Simulation summary

ordered Cd0.5Mg0.5S (#31) was studied in PBEsol, where its static dielectric constant equals 8.0.
ScS (P63/mmc) was studied in PBEsol, where its minimum optical phonon frequency ω_min at the Γ point (imaginary modes negative) equals 211.3 cm^-1.
Within HSE06, ZnInNO (Pmc21) is found to have a theoretical E_gap of 1.34 eV.
W8Hg (I4/mmm) (+2.4% uniaxial strain along [001]) was studied in SG4, where its average DOS within approximately ±0.2 eV of the Fermi level equals 0.758 states/eV per atom, its strain energy equals 8.657 meV per atom and its σ (uniaxial, tension positive) equals 7.114 GPa.
AlIn4CuTe8 (#111) was studied in PBEsol, where its elastic stiffness constant C13 equals 23.17 GPa, its elastic stiffness constant C33 equals 43.01 GPa, its elastic stiffness constant C44 equals 21.92 GPa, its VRH Poisson's ratio equals 0.271, its longitudinal acoustic velocity (polycrystalline average) equals 2.948 km/s and its polycrystalline transverse sound velocity equals 1.653 km/s.
Mg3CaH4As4 (#3) was studied in PBEsol+D3(BJ) (remark: without LO-TO splitting), where its highest optical phonon frequency at Γ equals 1956 cm^-1.
As measured, CsGaTe2 (C2/c) has a volume of 38.40 Å³/atom (diffraction). CsGaTe2 (P42/m) was studied in LDA, where its atomic volume equals 47.1 Å³/atom.
Within LDA (VWN), NaBaAgSnSe4 (I-4) is found to have a theoretical minimum vertical band gap of 1.009 eV.
CaNiZn4 (P-6m2) was studied in LDA, where its average DOS within approximately ±0.2 eV of the Fermi level equals 0.490 states/eV per atom.
TiRh7 (Fm-3m) was studied in SevenNet-l3i5 (machine-learned potential), where its compression modulus equals 251 GPa.
Ca2Ga4SO7 (R3m) was studied in r2SCAN+D3(BJ)-ATM, where its CBM effective mass equals 0.30 mₑ.
Within PBEsol, C15 NbCr2 (Fd-3m) (+2.4% uniaxial strain along [110], other dimensions held) (remark: without LO-TO splitting) is found to have a highest optical phonon frequency at Γ of 397 cm^-1.
Within AFQMC, SrBa2B2O6 (#166) is found to have an atomization energy per atom of 6.168 eV per atom.
MgTiZn (P4/nmm) was studied in r2SCAN (remark: without LO-TO splitting), where its highest optical phonon frequency at Γ equals 273 cm^-1.
HfGe2Si3N8 (#166) was studied in PET-OMat-S+D3(BJ) (machine-learned potential), where its atomic volume equals 9.7 Å³/atom.
Within r2SCAN, rock-salt TiN (Fm-3m) (-2% biaxial strain in the (111) plane) (remark: without LO-TO splitting) is found to have a highest optical phonon frequency at Γ of 555 cm^-1.
Within r2SCAN+rVV10, Hg3MnSe4 (#111) is found to have a total magnetic moment per atom of 0.00 Bohr magnetons per atom.
Within mTASK, ScInO3 (#74) is found to have a CBM effective mass of 0.39 mₑ.
Within RPA@r2SCAN, AuKC2 (#123) is found to have a formation energy per atom of 0.15 eV per atom.
ZrInCuSe3 (#11) was studied in PBEsol, where its compression modulus equals 39 GPa.
Within rVV10, 2H-VTe2 is found to have a total magnetic moment per atom of 0.31 Bohr magnetons per atom.
TaNaN2 (#166) was studied in GW (G0W0@PBE), where its theoretical minimum vertical band gap equals 2.692 eV.
Ag3Mg2Ca (#123) was studied in r2SCAN (remark: without LO-TO splitting), where its highest optical phonon frequency at Γ equals 227 cm^-1.
CsZnSbCl6 (P312) was studied in PBEsol, where its modulus of rigidity (Hill average) equals 5.25 GPa, its Young's modulus (Voigt–Reuss–Hill average) equals 14.25 GPa, its elastic stiffness constant C11 equals 28.27 GPa, its elastic stiffness constant C12 equals 17.56 GPa and its elastic stiffness constant C13 equals 11.42 GPa.
MgGa2Se2Te2 (P1) was studied in LDA, where its formation energy per atom equals -0.59 eV per atom.
BaIrZnIn (R3m) was studied in PBEsol, where its Debye temperature derived from elastic moduli equals 171.8 K.
Within PBEsol, KBaSeI (P4/mmm) (remark: doubtful) is found to have a directionally averaged hole effective mass (harmonic mean) of 0.515 mₑ.
Within HSE06, Ca4MgSe5 (R-3m) is found to have a formation energy per atom of -2.03 eV per atom.
Na2BeI3Br (#8) was studied in PBEsol, where its static dielectric constant equals 6.9.
Th2NiMgN4 (#25) was studied in rev-vdW-DF2, where its average DOS within approximately ±0.2 eV of the Fermi level equals 0.243 states/eV per atom.
Fe2Y2BC (#74) was studied in PET-OMat-S (machine-learned potential), where its polycrystalline transverse sound velocity equals 3.318 km/s and its Debye temperature derived from elastic moduli equals 436.8 K.
TaZrGe2Si2 (#12) was studied in AM05, where its average DOS within approximately ±0.2 eV of the Fermi level equals 0.499 states/eV per atom.